We ran MACE-MPA-0 (machine-learned potential) on KMnCl₃ (P2₁/m) (remark: not the ground state; without LO-TO splitting) and found that its top zone-centre optical mode is 320 1/cm. When KAsF₆ (C2/m) is calculated with PET-MAD-S 1.6 (machine-learned potential) (remark: without LO-TO splitting), the top zone-centre optical mode is 691 1/cm. When KAsF6 (R-3) is measured, the highest zone-centre phonon is 703 cm⁻¹ (powder, infrared absorption). When Sc₄IrBi₂ (I4/mcm) is calculated with MACE-MPA-0 (machine-learned potential) (remark: without LO-TO splitting), the top zone-centre optical mode is 237 1/cm. We ran PBEsol on Sc₂ZrAl₅ (I4/mmm) (remark: without LO-TO splitting) and found that its top zone-centre optical mode is 309 1/cm.